{"formula": "zinc platinum fluoride ZnPtF6", "sg": "R-3", "case": "+0.5% uniaxial strain parallel to [11-20]", "xc": "PET-OMat-S (machine-learned potential)", "volume [Å³/atom]": 13.3, "experiment": "unstrained ZnPtF6 (R-3): volume = 12.37 Å³/atom (diffraction)"}
{"formula": "CoNiF4", "sg": "Cmmm", "case": "+1.2% biaxial strain in the (001) plane", "xc": "LDA+U", "remark": "doubtful: the cell isn't fully relaxed", "volume [Å³/atom]": 10.9}
{"formula": "zinc indium gallium oxide Zn2InGa3O8", "sg": "R-3m", "case": "in the unit cell of Zn2InAl3O8", "xc": "LDA", "remark": "doubtful", "hole mass (harmonic mean over directions) [m_e]": 2.721}
{"formula": "SrCaAsI", "sg": "Pmm2", "xc": "PET-OMAD-S (machine-learned potential)", "volume [Å³/atom]": 43.2}
{"formula": "MoSeTe", "case": "atomically thin sheet, in-plane strain: +1%, biaxial", "xc": "PBE", "energy relative to the unstrained cell [meV/atom]": 2.139, "mean in-plane stress, positive in tension [N/m]": 1.120}
{"formula": "SiGe3", "sg": "C2/m", "xc": "LDA", "volume [Å³/atom]": 21.8}
{"formula": "Ti2WNiSi4", "sg": "Pm", "xc": "PET-OMat-S (machine-learned potential)", "shear modulus (Hill average) [GPa]": 59.29, "Young's modulus (Hill average) [GPa]": 158.6}
{"formula": "ZrSi4C5", "sg": "R3m", "xc": "SevenNet-l3i5+D3(BJ) (machine-learned potential)", "elastic constant C44 [GPa]": 5.68, "Poisson's ratio (Hill average)": 0.394}
{"formula": "Cs2SnI6 (cesium hexaiodostannate)", "sg": "Fm-3m", "xc": "PET-MAD-S 1.6 (machine-learned potential)", "bulk modulus [GPa]": 10}
{"formula": "Cd2ZnSSe2", "sg": "Cm", "case": "+1% biaxial strain in the (100) plane", "xc": "r2SCAN", "energy relative to the unstrained cell [meV/atom]": 1.057, "mean in-plane stress, positive in tension [GPa]": 0.764}
{"formula": "CoNiAu2Sn4 intermetallic", "sg": "P2/m", "case": "(100)-plane biaxial strain: +1%", "xc": "PBEsol", "density of states within about 0.2 eV of the Fermi level [states/eV per atom]": 0.489, "energy relative to the unstrained cell [meV/atom]": 2.238, "mean in-plane stress, positive in tension [GPa]": 1.908}
{"formula": "mercury zinc selenide HgZnSe2", "sg": "P3m1", "xc": "WC", "energy of formation [eV/atom]": -0.41}
{"formula": "molybdenum cobalt nickel phosphide Mo2CoNiP2", "sg": "P-62m", "case": "at a pressure of 6 GPa", "xc": "RPBE", "density of states within about 0.4 eV of the Fermi level [states/eV per atom]": 0.624}
{"formula": "In2PAs", "sg": "R3m", "xc": "r2SCAN+D4", "volume [Å³/atom]": 26.8}
{"formula": "SrHfMn2Ga10 intermetallic", "sg": "Pmmm", "xc": "LDA", "lattice constant a [Å]": 4.135, "lattice constant b [Å]": 6.729, "lattice constant c [Å]": 8.296, "density [g/cm³]": 7.721, "mean distance to the nearest neighbour [Å]": 2.546, "shortest distance from Mn to its first shell of neighbours [Å]": 2.409}
{"formula": "LiGaSSe", "case": "atomically thin sheet, in the unit cell of InGaSSe", "xc": "LDA", "remark": "doubtful", "ionization energy [eV]": 6.06}